Simulation summary

## Na5AuSb2 (R-3m)
r2SCAN+rVV10 results
mean atomic volume: 26.8 Å3/atom

## K2NiF4-type barium orthostannate
PBE results
mean atomic volume: 16.9 Å3/atom
experiment: volume 16.17 Å³/atom (diffraction)

## Ga2CrVO6 (R3)
PBE results
mean atomic volume: 10.1 Å3/atom

## Ba2InBSe5 (Pmm2)
r2SCAN results
mean atomic volume: 30.6 Å3/atom

## CaHg(SeO3)2 (P21/c)
r2SCAN results
mean atomic volume: 16.0 Å3/atom

## Pd3Au2 (C2/m)
r2SCAN+rVV10 results
mean atomic volume: 15.7 Å3/atom

## CuCr2Te2SeCl (Ima2)
r2SCAN results
mean atomic volume: 23.6 Å3/atom

## KAlO2 (potassium aluminate) (I-42d)
HSE06 results
mean atomic volume: 14.5 Å3/atom
experiment: KAlO2 (Pbca): volume 14.35 Å³/atom (diffraction)

## Mg2TeS (Pbam)
PBE results
mean atomic volume: 29.1 Å3/atom

## Cu2SeO4 (I-42d), spin polarisation off
r2SCAN results
mean atomic volume: 20.2 Å3/atom

## AgIn5Te8 (P-42m)
r2SCAN+rVV10 results
mean atomic volume: 34.9 Å3/atom

## CuMn(CO3)2 (P-1)
r2SCAN+U results
mean atomic volume: 9.8 Å3/atom

## MgMn2Ni4Al (P4/mmm)
r2SCAN results
mean atomic volume: 12.4 Å3/atom

## DyRh4Pb (P63mc)
r2SCAN results
mean atomic volume: 17.3 Å3/atom

## MnPd7 (Fm-3m)
r2SCAN results
mean atomic volume: 14.9 Å3/atom

## alpha″-Fe8N
r2SCAN results
mean atomic volume: 11.2 Å3/atom